PET-MAD-S 1.6 (machine-learned potential) gives hexagonal HfZrN2 in P-6m2, hexagonal a shear modulus (Hill average) of 172.8 GPa, a Young's modulus (Hill average) of 412.4 GPa, an elastic constant C11 of 463.9 GPa, an elastic constant C12 of 87.06 GPa, an elastic constant C13 of 101.0 GPa and an elastic constant C33 of 517.4 GPa. DFT-LDA predicts that cubic Hg4Te3S in P-43m, cubic has a shear modulus (Hill average) of 11.53 GPa, a Young's modulus (Hill average) of 32.13 GPa, a highest zone-centre vibration of the computed cell of 231.6 cm⁻¹, an energy of mixing from HgTe and HgS in the F-43m structure of 23.29 meV/atom, a Poisson's ratio (Hill average) of 0.393 and a longitudinal speed of sound in a polycrystal of 2.856 km/s. PET-OMAD-S (machine-learned potential) gives NiAl in R-3m a shear modulus (Hill average) of 61.54 GPa, a Young's modulus (Hill average) of 163.1 GPa, an elastic constant C11 of 187.7 GPa, an elastic constant C12 of 139.6 GPa, an elastic constant C44 of 113.2 GPa and a highest zone-centre vibration of the computed cell of 329.4 cm⁻¹. In the lab, NiAl (Pm-3m) shows a shear modulus of 71.5 GPa (polycrystal, 295 K). In the lab, NiAl (B2, Pm-3m) shows a Young's modulus of 206 GPa. PET-OMAD-S (machine-learned potential) predicts that cubic Cd4SeS3 in P-43m, cubic has a shear modulus (Hill average) of 15.52 GPa, a Young's modulus (Hill average) of 42.73 GPa, a highest zone-centre vibration of the computed cell of 271.4 cm⁻¹, an energy of mixing from CdS and CdSe in the F-43m structure of 4.042 meV/atom, a Poisson's ratio (Hill average) of 0.377 and a longitudinal speed of sound in a polycrystal of 3.934 km/s. PET-OMAD-S (machine-learned potential) gives Mg4Ag3Au in Im-3m a shear modulus (Hill average) of 29.00 GPa, a Young's modulus (Hill average) of 76.66 GPa, a highest zone-centre vibration of the computed cell of 258.3 cm⁻¹, an energy of mixing from MgAg and MgAu in the Pm-3m structure of -4.485 meV/atom and a Poisson's ratio (Hill average) of 0.322. DFT (PBE) predicts that rock salt BaO in Fm-3m, cubic has a shear modulus (Hill average) of 34.55 GPa, a Young's modulus (Hill average) of 89.15 GPa, an elastic constant C11 of 114.8 GPa, an elastic constant C12 of 48.80 GPa and an elastic constant C44 of 35.62 GPa. When it is measured, the shear modulus is 35.4 GPa, the C11 is 125.7 GPa (single crystal, 293 K, ultrasonic), the C12 is 48.1 GPa (single crystal, 293 K, ultrasonic) and the C44 is 34.4 GPa (cubic, single crystal, 298 K). EAM (force field) gives trigonal CoCuAl3 in P3m1, trigonal a shear modulus (Hill average) of 15.72 GPa, a Young's modulus (Hill average) of 44.56 GPa, an elastic constant C11 of 113.2 GPa, an elastic constant C12 of 97.31 GPa, an elastic constant C13 of 64.93 GPa and an elastic constant C33 of 128.4 GPa. DFT (PBEsol) predicts that cubic In3GaP4 in P-43m, cubic has a shear modulus (Hill average) of 36.21 GPa, a Young's modulus (Hill average) of 92.75 GPa, a highest zone-centre vibration of the computed cell of 327.1 cm⁻¹, an energy of mixing from InP and GaP in the F-43m structure of 16.01 meV/atom, a Poisson's ratio (Hill average) of 0.281 and a Vickers hardness (empirical estimate) of 5.467 GPa.